{"compound": "vacancy-ordered double perovskite cesium hexachlorostannate", "method": "PET-MAD-S 1.6 (machine-learned potential)", "energy of formation [eV/atom]": -1.81}
{"compound": "TiIrO4", "space_group": "Cmmm", "method": "BEEF-vdW", "density of states within about 0.4 eV of the Fermi level [states/eV per atom]": 0.384}
{"compound": "ordered Pb₂SnS₁.₅Se₁.₅", "space_group": "Cm", "method": "GGA-PBEsol", "bulk modulus [GPa]": 50}
{"compound": "AuP₃O₈", "space_group": "C2/m", "method": "TPSS", "volume [Å³/atom]": 13.9}
{"compound": "BeHg₃Te₄", "space_group": "I4̄2m", "method": "GGA-PBEsol", "elastic constant C44 [GPa]": 24.93, "Poisson's ratio (Hill average)": 0.326, "longitudinal speed of sound in a polycrystal [km/s]": 3.040, "transverse speed of sound in a polycrystal [km/s]": 1.545, "elastic Debye temperature [K]": 164.6}
{"compound": "stannite CuMn₂InSe₄", "method": "r2SCAN+rVV10", "mean electron mass [m_e]": 0.23}
{"compound": "TaPtS₄", "space_group": "P2/m", "system": "in the unit cell of TaPtSe₄", "method": "r2SCAN+D3(BJ)", "mean distance to the nearest neighbour [Å]": 2.449, "mean distance from the S site to its 3 nearest neighbours [Å]": 2.470}
{"compound": "C₃₀H₂₀", "space_group": "P1̄", "system": "pressurized to 2 GPa", "method": "HISS", "theoretical smallest direct gap [eV]": 2.227}
{"compound": "Sr2UMgO6", "space_group": "Fm-3m", "method": "r²SCAN", "remark": "without LO-TO splitting", "top optical phonon [cm-1]": 805}
{"compound": "KMnVF6", "space_group": "P312", "method": "LDA+U", "net moment [μB/atom]": 0.78}
{"compound": "niobium gallium carbide MAX phase", "system": "uniaxially strained by +0.5% along [0001]", "method": "BEEF-vdW", "volume [Å³/atom]": 14.6}
{"compound": "Si2H2Cl4", "space_group": "P21/c", "method": "r2SCAN+rVV10", "remark": "doubtful", "hole mass (harmonic mean over directions) [m_e]": 5.923}
{"compound": "KSbTe2", "space_group": "R3m", "system": "on the lattice of RbSbTe2", "method": "HSE", "theoretical band gap [eV]": 1.02}
{"compound": "Zn₃Pb₂S₄Se", "space_group": "I4̄m2", "method": "SevenNet-l3i5+D3(BJ) (machine-learned potential)", "volume [Å³/atom]": 25.3}
{"compound": "WPtNi₂Ge₂", "space_group": "P4mm", "method": "PET-OMat-S (machine-learned potential)", "bulk modulus [GPa]": 190}
{"compound": "Mg₂PtPd₃", "space_group": "Cmmm", "system": "biaxially strained by +2.25% in the (001) plane, cell otherwise fixed", "method": "r²SCAN", "density of states within about 0.2 eV of the Fermi level [states/eV per atom]": 0.410, "energy relative to the unstrained cell [meV/atom]": 13.26, "mean in-plane stress, positive in tension [GPa]": 5.818}
{"compound": "Co3PtCu3", "space_group": "R3m", "method": "MS1", "remark": "doubtful: it includes the strain energy of another functional's geometry", "energy of formation [eV/atom]": 0.02}
{"compound": "Ru₂BiO₆", "space_group": "P3̄1m", "method": "r²SCAN", "remark": "doubtful: the average over energy may be far from the value at the Fermi level itself, and can even change the other way", "density of states within about 0.2 eV of the Fermi level [states/eV per atom]": 0.817}
{"compound": "Ta₇W", "space_group": "C2/m", "system": "under +4.5% shear between [010] and [001]", "method": "GGA-PBEsol", "density of states within about 0.2 eV of the Fermi level [states/eV per atom]": 1.123, "energy relative to the unstrained cell [meV/atom]": 7.848, "shear stress [GPa]": 3.299}
{"compound": "ordered Cd₀.₄Mg₀.₆Te₀.₁S₀.₃Se₀.₆", "space_group": "Pm", "method": "GGA-PBEsol", "theoretical smallest direct gap [eV]": 1.151}
{"compound": "LuInCl₂Br₄", "space_group": "C2", "method": "HSE06+D3", "theoretical smallest direct gap [eV]": 4.145}
{"compound": "SnReS4", "space_group": "P2/m", "system": "on the lattice of SnReSe4", "method": "r2SCAN+rVV10", "mean distance to the nearest neighbour [Å]": 2.488, "mean distance from the S site to its 3 nearest neighbours [Å]": 2.554}
{"compound": "CsNa2SbSe4", "space_group": "I-42m", "system": "+1.6% uniaxial strain along [100], other dimensions held", "method": "HSE", "mean distance to the nearest neighbour [Å]": 2.754, "shortest distance from Se to its first shell of neighbours [Å]": 2.480, "longest distance from Se to its first shell of neighbours [Å]": 2.480}
{"compound": "pyrite-type lead dioxide", "system": "+0.5% biaxial strain parallel to (001)", "measured": "unstrained PbO2 (P42/mnm): volume = 13.88 Å³/atom (diffraction)", "method": "mBEEF", "volume [Å³/atom]": 13.1}